Simulation summary

DFT-r2SCAN gives zinc-blende BP (F-43m) (+1.5% shear strain between [110] and [001]) (remark: without LO-TO splitting) a highest zone-center phonon of 827 cm-1. As measured, unstrained BP (zinc blende, F-43m) has a highest zone-centre phonon of 794 cm⁻¹ (300 K, Raman scattering). spline MEAM (force field) gives open-framework Si (Si24) (Cmcm, no. 63) (+1.6% axial strain along [010] at fixed cross-section) an energy relative to the unstrained cell of 2.783 meV/atom and a uniaxial stress, positive in tension of 2.399 GPa. DFT-HSE06 predicts that Ga2ZnSc (R-3m, no. 166) has a calculated band gap of 0.0 eV. rVV10 gives HfTe2 (P63mc, no. 186) (at a pressure of 3 GPa) (remark: without LO-TO splitting) a highest zone-center phonon of 186 cm-1. DFT (LDA) gives Ga2SSe2 (Cc, no. 9) a calculated smallest direct gap of 1.312 eV. DFT-r2SCAN predicts that rock-salt AlN (+1.6% axial strain along [111] at fixed cross-section) has an energy relative to the unstrained cell of 4.569 meV/atom and a uniaxial stress, positive in tension of 11.39 GPa. DFT-r2SCAN predicts that ilmenite TiNiO3 (remark: not the ground state; without LO-TO splitting) has a highest zone-center phonon of 696 cm-1. As measured, TiNiO3 (R-3) has a highest zone-centre phonon of 705 cm⁻¹ (powder, Raman spectroscopy). DFT-PBEsol gives Sr2RbCsAs2 (P4mm, no. 99) a bulk modulus of 19 GPa. MACE-MPA-0 (machine-learned potential) predicts that AuLiAg6Pt4 (I4/mmm, no. 139) has a formation energy of -0.1 eV/atom. optB88-vdW predicts that Cu2YLaS4 (P-3m1, no. 164) (-0.75% equibiaxial strain in (11-20)) has a calculated smallest direct gap of 2.179 eV. optB88-vdW gives RbBa2TlI6 (R3) a volume of 53 Å³/atom. MACE-MPA-0 (machine-learned potential) gives RhCoIr2Ba2B4 (C222, no. 21) a volume of 18 Å³/atom. r2SCAN+D3(BJ) predicts that Ge3Ga3Sb3SeS2 (P31m) (+2% uniaxial strain along [11-20], other dimensions held) has a lowest optical phonon at the zone centre (negative if imaginary) of 56.04 cm⁻¹. MACE-MPA-0 (machine-learned potential) predicts that AlYP2 (P3m1, no. 156) has a formation energy of -0.7 eV/atom. SCAN+rVV10 predicts that CoCuS2 (P21/m, no. 11) has a volume of 16 Å³/atom. DFT-PBEsol gives ordered ScAl0.5In0.5 (Fm-3m, no. 225) (fixed Sc2ZnIn cell) a density of states within about 0.2 eV of the Fermi level of 0.485 states/eV per atom and a mean Fermi velocity of 2.783 10⁵ m/s.